Calculated properties

## orthorhombic LaSrBi in Imm2, orthorhombic
PET-MAD-S 1.6 (machine-learned potential) results
bulk modulus B: 39 GPa

## orthorhombic CoFe in Cmmm, orthorhombic
PET-OMat-S (machine-learned potential) results
V/N: 11.4 Å3/atom
measured: CoFe (Pm-3m): volume = 11.66 Å³/atom (diffraction)

## hexagonal RbCa4AsO3 in P-6m2, hexagonal
revTPSS results
harmonic average of the effective mass of holes over crystal directions: 2.145 m0

## trigonal GaAlN2 in P3m1, trigonal, P3m1 order with 17% unlike pairs
PBE results
remark: doubtful: it includes the strain energy of another functional's geometry
total energy minus that of the P3m1 configuration in which 33% of pairs are unlike: -0.947 meV per atom

## thiospinel CuTi2S4 in Fd-3m
LDA results
remark: doubtful
density of states N(E) averaged over approximately EF ± 0.4 eV: 0.445 states/eV per atom

## Co5Pd in Cm, no spin
r²SCAN results
density of states N(E) averaged over approximately EF ± 0.2 eV: 2.749 states/eV per atom

## PbSb2O6-type strontium metaantimonate in P-31m, trigonal, -2.4% biaxial strain in the (0001) plane
PBE results
wavenumber of the lowest-lying optical phonon at the Brillouin zone centre (negative if imaginary): 120.2 cm-1
⟨ε∞⟩: 3.377
n∞ (orientational average): 1.838
birefringence (ne − no): -0.159

## Gd2ZnP3 in Pnma
PBE+U results
E_form: -0.99 eV/atom